First-principles data

h-BN (space group P63/mmc), -3% biaxial strain in the (0001) plane by HSE06@PBE -> calculated Eg^dir 5.100 eV; vs experiment: BN (hexagonal layered, P63/mmc): smallest direct gap 6.36 eV (film, 300 K, photocurrent excitation spectroscopy)
tetragonal ZnIr2Fe (space group P4/mmm, tetragonal), +2% biaxial strain parallel to (001) by optB88-vdW -> net magnetic moment μ 0.0 μB per atom
monoclinic Sn2MoS4Se2 (space group C2/m, monoclinic), +1% biaxial strain parallel to (001) by rev-vdW-DF2 -> net magnetic moment μ 0.1 μB per atom
nevskite (BiSe), -1.5% axial strain in the [1-100] direction by r2SCAN+D3(BJ) -> average transverse strain 0.569 %
monoclinic Ga6N2P3As (space group Cm, monoclinic) by r2SCAN -> avg. 1NN shell distance (Ga site) 2.134 angstrom
rhombohedral OsBaF6 (space group R-3m, rhombohedral), at a pressure of 10 GPa by LDA -> net magnetic moment μ 0.2 μB per atom
trigonal Al6In2As7Sb (space group P3m1, trigonal) by GFN1-xTB (tight binding) -> softest optical mode frequency at q = 0 (negative if unstable) -49.13 cm^-1
cubic Ga3AlAu4Zr4 (space group P-43m, cubic), +3% axial strain in the [001] direction by mTASK -> calculated bandgap 1.0 eV
trigonal MoWAs2Br2 (space group P3m1, trigonal), +1% biaxial strain parallel to (0001) by DSH -> calculated bandgap 0.9 eV
orthorhombic C8O4Te2 (space group Pnnm, orthorhombic) by HSE06+D3 -> calculated Eg^dir 1.630 eV
GaSeF (space group C2/m) by HSE06+D3(BJ) (remark: doubtful: it includes the strain energy of another functional's geometry) -> enthalpy of formation -1.5 eV per atom
tetragonal Ni3CoBa2P8 (space group P-4m2, tetragonal) by r2SCAN -> electronic density of states near the Fermi level (within about 0.4 eV) 0.451 states/eV per atom
4H-ZnS, under uniaxial strain of -3% in the [1-100] direction, other dimensions fixed by B3PW91 -> calculated bandgap 3.6 eV; vs experiment: unstrained ZnS (4H, P63mc): band gap 3.85 eV
trigonal MnLiCs2H6 (space group P-3m1, trigonal) by GW (G₀W₀@r2SCAN) -> calculated bandgap 2.4 eV
orthorhombic Au8TaHf3 (space group Immm, orthorhombic) by r2SCAN -> theoretical density 17.68 g/cm^3, mean nearest-neighbour distance 2.732 angstrom, lattice constant a 4.663 angstrom, lattice constant b 8.099 angstrom, c lattice constant 11.40 angstrom, ⟨d⟩ from the Hf site to its 14 NNs 3.028 angstrom
orthorhombic BiAu2Ba4P (space group Pmmm, orthorhombic), +3.38% [001]/[010] shear strain by PBEsol -> energy relative to the unstrained structure 2.169 meV atom⁻¹, shear stress 0.660 GPa